Volume: calculated and measured

### CsSmCdTe3 (Cmcm)
| source | value | notes |
|---|---|---|
| expt. | 37.87 Å³/atom | 293 K, diffraction |
| HSEsol | 37.46 Å³/atom | calculated |
| GGA-PBE | 40.1 Å³/atom | calculated |
| r²SCAN | 39.26 Å³/atom | calculated |

### antiperovskite Ca3AuN
| source | value | notes |
|---|---|---|
| expt. | 22.42 Å³/atom | diffraction |
| r²SCAN | 22.18 Å³/atom | calculated |
| DFT-LDA | 20.87 Å³/atom | calculated |
| GGA-PBE | 22.63 Å³/atom | calculated |

### AgBiCr4O14 (I4)
| source | value | notes |
|---|---|---|
| expt. | 14.67 Å³/atom | diffraction |
| r²SCAN | 14.68 Å³/atom | calculated |
| GGA-PBE | 15.44 Å³/atom | calculated |

### Eu3Ag2 (P4/mbm)
| source | value | notes |
|---|---|---|
| expt. | 32.32 Å³/atom | diffraction |
| r²SCAN | 30.72 Å³/atom | calculated |

### YNi5 (P6/mmm)
| source | value | notes |
|---|---|---|
| expt. | 13.65 Å³/atom | diffraction |
| expt. | 13.58 Å³/atom | diffraction |
| DFT-LDA | 12.59 Å³/atom | calculated |
| r²SCAN | 13.24 Å³/atom | calculated |
| GGA-PBEsol | 13.02 Å³/atom | calculated |

### CaGaGeH (P3m1)
| source | value | notes |
|---|---|---|
| expt. | 17.90 Å³/atom | diffraction |
| GGA-PBE | 17.91 Å³/atom | calculated |
| HSE | 17.71 Å³/atom | calculated |
| r²SCAN | 17.49 Å³/atom | calculated |

### Cs3AlAs2 (P21/c)
| source | value | notes |
|---|---|---|
| expt. | 40.42 Å³/atom | diffraction |
| r2SCAN+rVV10 | 39.6 Å³/atom | calculated |

### Mg2(BO3)F (Pnma)
| source | value | notes |
|---|---|---|
| expt. | 9.69 Å³/atom | diffraction |
| GGA-PBEsol | 9.76 Å³/atom | calculated |
| PBE0 | 9.73 Å³/atom | calculated |
| r²SCAN | 9.69 Å³/atom | calculated |

### La2Pd2Pb (P4/mbm)
| source | value | notes |
|---|---|---|
| expt. | 24.87 Å³/atom | diffraction |
| GGA-PBEsol | 24.32 Å³/atom | calculated |
| r²SCAN | 25.3 Å³/atom | calculated |
| GGA-PBE | 25.69 Å³/atom | calculated |

### CsC2AsH6Se2 (C2/c)
| source | value | notes |
|---|---|---|
| expt. | 18.13 Å³/atom | 292 K, diffraction |
| HSE | 19.5 Å³/atom | calculated |
| r²SCAN | 18.52 Å³/atom | calculated |

### C10H10CoI (Cmcm)
| source | value | notes |
|---|---|---|
| expt. | 11.25 Å³/atom | 150 K, diffraction |
| r2SCAN+rVV10 | 10.73 Å³/atom | calculated |

### K2NiF4-type Sr2RuO4
| source | value | notes |
|---|---|---|
| expt. | 13.55 Å³/atom | 100 K, diffraction |
| expt. | 13.63 Å³/atom | 295 K, diffraction |
| expt. | 13.56 Å³/atom | diffraction |
| GGA-PBEsol | 13.3 Å³/atom | calculated |
| HSE | 13.62 Å³/atom | calculated |
| GGA-PBE | 13.86 Å³/atom | calculated |

### KSrVO4 (Pnma)
| source | value | notes |
|---|---|---|
| expt. | 15.30 Å³/atom | diffraction |
| GGA-PBE | 16.1 Å³/atom | calculated |
| r2SCAN+rVV10 | 15.12 Å³/atom | calculated |
| r²SCAN | 15.41 Å³/atom | calculated |

### stannite Cu2CoSiS4
| source | value | notes |
|---|---|---|
| expt. | 17.87 Å³/atom | diffraction |
| SevenNet-0 (machine-learned potential) | 17.67 Å³/atom | calculated |
| GGA-PBEsol | 16.82 Å³/atom | calculated |
| r²SCAN | 17.58 Å³/atom | calculated |

### B2 PdMn (Pm-3m)
| source | value | notes |
|---|---|---|
| expt. | 15.63 Å³/atom | diffraction |
| GGA-PBE | 15 Å³/atom | calculated |
| r²SCAN | 15.01 Å³/atom | calculated |
| GGA-PBEsol | 14.19 Å³/atom | calculated |

### BiO2 (C2/c)
| source | value | notes |
|---|---|---|
| expt. | 13.98 Å³/atom | diffraction |
| GGA-PBEsol | 14.13 Å³/atom | calculated |
| r²SCAN | 14.29 Å³/atom | calculated |
| GGA-PBE | 15.76 Å³/atom | calculated |